Calculated properties

[DFT (PBEsol)] Ti2GaN [P63/mmc]: cell volume per atom = 12.7 Å³ per atom
[DFT-LDA] nickel disulfide [Pnnm]: cell volume per atom = 14.0 Å³ per atom [experimental value: NiS2 (Pa-3): volume 15.33 Å³/atom (diffraction)]
[r2SCAN meta-GGA] zirconium copper silicide ZrCuSi2 [P4/nmm]: cell volume per atom = 15.5 Å³ per atom
[DFT (PBEsol)] TaNbCN [P63mc]: cell volume per atom = 11.0 Å³ per atom
[PET-OMat-S (machine-learned potential)] Sr4Mg2SbAs3 [Cm]: cell volume per atom = 30.7 Å³ per atom
[DFT (PBEsol)] gallium aluminum nitride GaAl2N3 [P3m1], P = 3 GPa: cell volume per atom = 10.6 Å³ per atom
[HSE12s] scandium silver sulfide ScAgS2 [P-421m]: cell volume per atom = 19.4 Å³ per atom
[HSE06 hybrid DFT] potassium silver gold chloride K3Ag2AuCl6 [C2/m]: cell volume per atom = 38.9 Å³ per atom
[HISS] barium magnesium silicide BaMgSi3 [I-4m2]: cell volume per atom = 22.2 Å³ per atom
[PET-OMat-S (machine-learned potential)] intermetallic LiMgHgBi [F-43m]: cell volume per atom = 23.2 Å³ per atom
[HSE06 hybrid DFT] intermetallic V3Mo2 [R-3m], -0.75% [0001] uniaxial strain: cell volume per atom = 13.9 Å³ per atom
[SevenNet-0+D3(BJ) (machine-learned potential)] manganese telluride [Cmc21], +1.2% (100) biaxial strain: cell volume per atom = 31.2 Å³ per atom [experimental value: unstrained MnTe (P63/mmc): volume 25.25 Å³/atom (diffraction)]